L12 ScPd3 (space group Pm-3m, No. 221)
functional: RPBE
unit-cell parameter a: 4.0452 Å
measured: a = 3.982 Å (diffraction)